DFT-r2SCAN gives a Nb2NiMg2O8(201) slab [C2/c] a surface energy of 1.22 J/m².
r²SCAN+rVV10 predicts that LiGaS2 [Pna21] has a shear modulus of 24 GPa and a Young's modulus of 62 GPa.
r²SCAN+rVV10 gives a HgMgTeSe(01-15) slab [R3m] (remark: may be polar) a surface energy of 0.47 J/m².
DFT-r2SCAN predicts that AlMgY [P-62m] has a shear modulus of 48 GPa and a Young's modulus of 114 GPa.
DFT-HSE06 predicts that LaKSe2 [R-3m] has a computed least direct gap of 3.45 eV.
DFT-r2SCAN gives the (01-15) surface of magnesium zirconate (MgZrO3) [R-3] a surface energy of 1.27 J/m².
r²SCAN+rVV10 predicts that Mg4NaP3 [R-3m] has a magnetic moment of 0.00 μB per atom.
G0W0@r²SCAN (with r²SCAN's spin-orbit coupling added) gives GaSc3O6 [Ia-3] a computed least direct gap by G0W0 with spin-orbit coupling of 4.97 eV and a computed excess of the least direct gap over the band gap by G0W0 with spin-orbit coupling of 0.00 eV.
G0W0@r²SCAN gives osmium monosilicide (OsSi) [Pm-3m] a lifetime of electrons at 2 eV by G0W0 of 9.7 fs, an inelastic mean free path of electrons at 2 eV by G0W0 of 4.4 nm, an inelastic mean free path of electrons at 5 eV by G0W0 of 4.3 nm, a lifetime of holes at 2 eV by G0W0 of 23.2 fs and an inelastic mean free path of holes at 2 eV by G0W0 of 13.3 nm.
r²SCAN+rVV10 gives Co2SrGe2 [I4/mmm] a shear modulus of 57 GPa and a Young's modulus of 135 GPa.
Boltzmann equation in r²SCAN+rVV10, with Zn's mass set to 24.3 predicts that ZnMg4Se5 [Cmc21] (temperature: 300, mass of: Zn, mass: 24.3) has a mean lattice thermal conductivity at 300 K by the Boltzmann equation in r2SCAN, with one element's mass changed of 13.96 W/(m K), a lattice thermal conductivity in its best direction at 300 K by the Boltzmann equation in r2SCAN, with one element's mass changed of 16.16 W/(m K), a lattice thermal conductivity in its worst direction at 300 K by the Boltzmann equation in r2SCAN, with one element's mass changed of 11.97 W/(m K), a ratio of the best direction's lattice thermal conductivity to the worst's at 300 K by the Boltzmann equation in r2SCAN, with one element's mass changed of 1.35, a mean lattice thermal conductivity with one isotope of each element at 300 K by the Boltzmann equation in r2SCAN, with one element's mass changed of 14.82 W/(m K) and a mean width of the phonons, as a share of their frequency, at 300 K by the Boltzmann equation in r2SCAN, with one element's mass changed of 0.76 %.
the bands' velocities (r²SCAN, with PBEsol's spin-orbit correction) predicts that Mo2TaC2 [R-3m] has a plasma energy in r2SCAN, with any correction for spin-orbit coupling of 5.61 eV.
r²SCAN, from the Fermi surface predicts that RhOsSc2 [Fm-3m] has a mean plasma frequency of 6.87 eV.
DFT-r2SCAN predicts that ZnTi2N MAX phase has a plasma energy in r2SCAN of 3.65 eV, a resistivity at 300 K of a square wire 8 nm wide in r2SCAN of 41.1 μΩ cm, a phonon-limited resistivity at 77 K by Ziman's formula in r2SCAN of 5.41 μΩ cm, a Drude lifetime of the electrons at 300 K in r2SCAN of 10.6 fs, a rise of the phonon-limited resistivity with temperature at 300 K in r2SCAN of 0.384 % per K and a ratio of the highest to the lowest resistivity by direction in r2SCAN of 2.20.
Meep, on r²SCAN+rVV10 with the gap of HSE06 predicts that ZnCu2SiTe3S [Cm] has a wire-grid extinction ratio at 365 nm of 16.5 dB and a wire-grid transmittance at 365 nm of 73 %.
DFT-HSE06 gives Sr7Mo4O19 [C2/m] a volume of 13.2 Å³ per atom.
r²SCAN+rVV10 predicts that CaB2C6 [Fmm2] has a shear modulus of 89 GPa and a Young's modulus of 221 GPa.
Miller's rule for second-harmonic generation (r²SCAN's χ⁽²⁾, scaled to HSE06's gap) gives o-hafnium oxide [Pca21] a phase-matched effective d at 1064 nm in the best direction of 2.25 pm/V.
DFT-r2SCAN predicts that AlB2-type NbB2 [P6/mmm] has a volume of 9.2 Å³ per atom.
DFT-r2SCAN predicts that Re2Ho2C3 [C2/m] has a formation energy of -0.47 eV per atom.
G0W0@r²SCAN, before the exciton gives GaInN2 [I-42d] a computed band gap by G0W0, before the exciton of 1.49 eV.
DFT-r2SCAN predicts that AgAlCr4Se8 [F-43m] has a density of 5.38 g/cm³, an energy above competing phases of -15 meV/atom and a cohesive energy of 3.72 eV/atom.
In the lab, CuAlS2 (I-42d) shows a volume of 18.38 Å³/atom (diffraction). r²SCANh gives chalcopyrite copper aluminum disulfide [I-42d] a volume of 18.4 Å³ per atom.
r²SCAN+rVV10 gives ZnNa2GeO4 [Pc] a lattice thermal conductivity along a at 300 K by the Boltzmann equation in r2SCAN of 6.63 W/(m K), a lattice thermal conductivity along b at 300 K by the Boltzmann equation in r2SCAN of 4.97 W/(m K), a lattice thermal conductivity along c at 300 K by the Boltzmann equation in r2SCAN of 7.40 W/(m K), a free path beyond which half of the heat is carried at 300 K by the Boltzmann equation in r2SCAN of 55.1 nm, a mean lattice thermal conductivity with one isotope of each element at 300 K by the Boltzmann equation in r2SCAN of 6.43 W/(m K) and a share of the heat-carrying phonons' scattering that is by four-phonon collisions at 300 K by the Boltzmann equation in r2SCAN of 10.2 %.